DFT results

Q: What does DFT-HSE06 give for CaV2O6 (calcium metavanadate) in No. 31?
A: The calculated smallest direct band-gap energy Eg,dir is 2.24 eV, the crystal density is 3.37 g/cm³ and the formation energy ΔEcp relative to the most competing phases is 144 meV/atom.

Q: What does DFT-HSE06 give for NF3 (nitrogen trifluoride) in No. 161?
A: The calculated smallest direct band-gap energy Eg,dir is 9.08 eV.

Q: What does HSE06+D3 give for AgSi2As3 in No. 9?
A: The atomic volume is 21.3 Å3/atom.

Task: estimate the PBE0 result for Cs3TaO4 in P63mc.
Answer: calculated smallest direct band-gap energy Eg,dir 5.00 eV, crystal density 4.77 g/cm³ and formation energy ΔEcp relative to the most competing phases 18 meV/atom

Q: What does r2SCANh give for CdGa18P18S in R3?
A: The heat of formation is -0.54 eV atom⁻¹.

Q: What does DFT-r2SCAN give for AlN (aluminum nitride) (remark: without LO-TO splitting)?
A: The highest optical phonon frequency at Γ is 740 cm-1.
As measured, AlN (F-43m) has a highest zone-centre phonon of 646 cm⁻¹ (film, infrared spectroscopic ellipsometry).

Task: estimate the r2SCANh result for NaF (sodium fluoride) in No. 194.
Answer: calculated VBM–CBM gap 8.27 eV
In experiments on NaF (Fm-3m), the band gap is 11.5 eV (approximate value).

Task: estimate the rev-vdW-DF2 result for cubic perovskite AuCsBr3.
Answer: magnetization M 0.00 μB/atom